Simulation summary

HSE06@PBE gives hexagonal YGaO3 in P6_3/mmc a calculated Eg (direct) of 4.547 eV.
DFT (PBEsol) gives tetragonal GeSi2 in I-4m2 (-1% uniaxial strain along [001]) a mean atomic volume of 21 Å^3/atom.
PW91 gives a nanosheet of GeTe an E_vac − E_VBM of 4.4 eV.
GW (G₀W₀@PBE) predicts that HfPtS4 in P2/m (remark: doubtful: the step to a band edge, which was taken from another method's bands, may not hold here) has a calculated band gap Eg of 1.4 eV.
DFT (PBEsol) gives rhombohedral Bi2TiAlO6 in R3 a formation energy per atom of -2.2 eV atom⁻¹.
Experiment gives unstrained CdGa2Se4 (I-4) a smallest direct gap of 2.41 eV (optical absorption). DFT (PBE) predicts that defect chalcopyrite CdGa2Se4 in I-4 (-1.5% biaxial strain in the (001) plane) has a calculated Eg (direct) of 1.322 eV.
Experimentally, AlSb (F-43m) has a highest zone-centre phonon of 319 cm⁻¹ (infrared reststrahlen reflectivity). DFT (PBE) gives wurtzite AlSb (remark: without LO-TO splitting) a highest optical phonon frequency at Γ of 311 1/cm.
PET-OMAD-S (machine-learned potential) gives trigonal CdHgSeTe in P3m1 a bulk elastic modulus of 45 GPa.
DFT (PBEsol) predicts that trigonal InGaAlSb3 in P3m1 has a wavenumber of the lowest-lying optical phonon at the Brillouin zone centre (negative if imaginary) of 32.98 1/cm.
r2SCAN meta-GGA predicts that tetragonal YInV2O8 in I-4 (remark: doubtful: it includes the strain energy of another functional's geometry) has a formation energy per atom of -2.8 eV atom⁻¹.
PET-MAD-S 1.6 (machine-learned potential) gives rhombohedral TiTaSi2 in R-3m an elastic stiffness constant C44 of 113.0 GPa, a Hill-averaged Poisson ratio of 0.327, an isotropic aggregate VP of 5.433 km/s, a transverse sound velocity vt of the polycrystalline aggregate of 2.756 km/s and a ΘD (elastic) of 361.4 K.
rSCAN predicts that monoclinic Ta4Nb2N3 in Cm (-1% biaxial strain in the (001) plane) has a D(E) averaged from about 0.2 eV below to about 0.2 eV above EF of 0.342 states/eV per atom.
DFT (PBE) gives monoclinic ordered Hf0.25Ti0.75Si in Pm (-1.2% uniaxial strain along [001]) a D(E) averaged from about 0.2 eV below to about 0.2 eV above EF of 0.281 states/eV per atom.
PET-OMat-S (machine-learned potential) gives AlB3N3P in Cm a formation energy per atom of -0.6 eV atom⁻¹.
MACE-MPA-0 (machine-learned potential) predicts that AlNbMo2 in Fm-3m has a bulk elastic modulus of 157 GPa.
revPBE predicts that Cd2Zn3Se2Te3 in Cm has an electron effective mass of 0.08 m0.
DFT (PBEsol) gives rhombohedral Fe2InO4 in R-3m (+3% biaxial strain in the (0001) plane, other dimensions held) a D(E) averaged from about 0.2 eV below to about 0.2 eV above EF of 0.544 states/eV per atom, a spin polarisation of the electronic states near the Fermi level of -97.74 %, a largest atomic spin magnetic moment of 3.821 μB, an energy difference ΔE with respect to the unstrained lattice of 24.85 meV/atom and an average in-plane normal stress (+ tensile, − compressive) of 10.65 GPa.
HSE06@PBE predicts that tetragonal InGa2P2As in I-4m2 has a calculated Eg (direct) of 1.561 eV.
DFT (PBE) predicts that Mn21C6As2 in Fm-3m has a magnetic moment of 0.7 Bohr magnetons per atom.
HSE06 hybrid DFT predicts that SnGeS4 in P-3m1 has a calculated band gap Eg of 1.5 eV.
PET-OMat-S (machine-learned potential) gives rhombohedral ZrMoN2 in R-3m (-1.5% biaxial strain in the (10-10) plane) an energy difference ΔE with respect to the unstrained lattice of 4.526 meV/atom and an average in-plane normal stress (+ tensile, − compressive) of -4.555 GPa.
DFT (PBE) predicts that cubic LiNi in Pm-3m (remark: doubtful) has a ⟨vF⟩ of 3.569 10⁵ m/s.
DFT (PBE) predicts that tetragonal CuSn3O4 in P4/mmm has a D(E) averaged from about 0.2 eV below to about 0.2 eV above EF of 0.328 states/eV per atom, a spin polarisation of the electronic states near the Fermi level of -29.79 % and a largest atomic spin magnetic moment of 0.403 μB.
Experiment gives Mg2GeO4 (spinel, Fd-3m) an optical gap of 5.1 eV (film, spectroscopic ellipsometry). r2SCAN+D3(BJ) gives Mg2GeO4 in P-3m1 a calculated band gap Eg of 4.3 eV.